[GGA-PBEsol] hexagonal diamond Si: volume = 20.0 Å³ per atom [expt.: Si (Fd-3m): volume 20.02 Å³/atom (diffraction)]
[GGA-PBE] antifluorite K2PtCl6, (111) face, 17.3 Å film: ionization potential = 6.69 eV
[HSE06@PBE] InGaP2 (#31), (100) face, 8.0 Å film: electron affinity = 3.46 eV
[GGA-PBE] SiGe (#225): density of states within about 0.4 eV of the Fermi level = 0.552 states/eV per atom
[HSE] InGaSTe, two-dimensional (2D) nanosheet (remark: doubtful): ionization potential = 5.68 eV
[GGA-PBE] CoAl4 (#166): lattice constant a = 2.809 Å, lattice constant c = 32.52 Å, density = 3.740 g/cm³, mean distance to the nearest neighbour = 2.595 Å, shortest distance between two atoms = 2.453 Å
[GGA-PBEsol] B2 RuAl (Pm-3m): density of states within about 0.4 eV of the Fermi level = 0.731 states/eV per atom
[r²SCAN] TiNbAlC (#186), (11-20) face, 7.7 Å film (remark: doubtful: it includes the strain energy of another functional's geometry): surface energy = 2.68 J/m²
[PBEsol0] In2ScGaO6 (R3): calculated band gap = 4.69 eV
[GGA-PBE] K2MoO4 (#227), vanadium substitutional on Mo, 12.5% V: net spin moment of the cell = 1 μB, largest spin moment on one atom = 0.283 μB
[r²SCAN] ZrCo6Ge6 (#191), (10-11) face, 11.5 Å film: density of states within about 0.2 eV of the Fermi level = 0.597 states/eV per atom
[GGA-PBEsol] Ga3AlAs4 (P-4m2), Si substituting for Ga (site 2 of 2), under +1% of biaxial strain in the (001) plane, 1 in 12: substitution energy = 1.24 eV
[Tersoff (force field)] SiO2 (Cc), (010) surface, 13.1 Å film: surface energy = 1.64 J/m² [expt.: SiO2 (amorphous): mean surface energy 0.26 J/m² (296 K, total surface energy (enthalpy), heat of solution)]
[GGA-PBEsol] TiSiN2O (#9), (010) face, 5.8 Å film: ionization potential = 5.29 eV
[DFT-LDA] Hf2ZrS6 (R-3), sheet, 1 layer: hole mass (harmonic mean over directions) = 0.225 m_e
[rev-vdW-DF2] Li4Sc2TaNbS8 (#12): density of states within about 0.4 eV of the Fermi level = 0.361 states/eV per atom
[PBE+D3(BJ)] Li2ZnGe (#216), (110) face, 4.3 Å film (remark: doubtful: it includes the strain energy of another functional's geometry): surface energy = 0.97 J/m²
[GGA-PBE] In2Te3 (#44): energy of formation = -0.31 eV per atom [expt.: In2Te3 (F-43m): formation enthalpy -47.4 kcal/mol (298 K, combustion calorimetry)]
[GGA-PBE] In3GaS4, two-dimensional (2D) nanosheet (remark: doubtful): ionization potential = 6.26 eV
[r²SCAN] In2Ga2AlSb5 (R3m), (11-20) surface, 9.0 Å film: ionization potential = 4.85 eV
[GGA-PBE] WMoS3Se (#156), Cr_W defect, 1 in 4 (remark: doubtful: it includes the strain energy of another functional's geometry): substitution energy = 0.73 eV
[GGA-PBEsol] AuSn2 (#225), (111) face, 15.4 Å film: work function = 4.12 eV
[MACE-MPA-0 (machine-learned potential)] Sc3C2F (#164), (11-20) face, 5.0 Å film: surface energy = 2.05 J/m²
[GGA-PBE] ZnO (#216): calculated band gap = 0.64 eV [expt.: band gap 3.27 eV (zinc blende)]
[GGA-PBEsol] Mo2S2SeTe, Fe_Mo defect (next to 3 S, 2 Se and 1 Te) in a sheet, 12.5% Fe (remark: doubtful): ionization potential = 4.19 eV
[GGA-PBEsol] SnSi9C2 (#8), neutral V_C defect (next to 4 Si), 36-atom cell, from the pure elements: defect formation energy = 0.50 eV
[DFT-LDA] GeSi3C3Sn (P3m1), neutral Ge-on-Si antisite (site 3 of 3), 32-atom cell, from the pure elements: defect formation energy = 0.91 eV
[rVV10] SnPbGe2Se4 (#6): mean electron mass = 0.34 electron masses
[r²SCAN] tetragonal SrTiO3 (#140): lattice constant a = 5.518 Å, lattice constant c = 7.827 Å, density = 5.114 g/cm³, mean distance to the nearest neighbour = 2.099 Å, mean distance from Ti to its 6 nearest neighbours = 1.956 Å [expt.: a = 5.507, c = 7.796 Å (50 K); SrTiO3 (Pm-3m): density 5.11 g/cm³ (theoretical full density)]
[GGA-PBE] PtNiGeSi (#6), neutral Ni_Ge defect (8-fold site), 32-atom cell: mean outward shift of the defect site's first shell of neighbours = -0.040 Å, largest shift of a host atom = 0.287 Å
[SevenNet-l3i5 (machine-learned potential)] ThCoSi3 (#107), (100) face, 10.3 Å film: surface energy = 1.16 J/m²
[MEAM (force field)] MnFe5 (#12): lowest optical phonon at the zone centre (negative if imaginary) = 120.5 cm⁻¹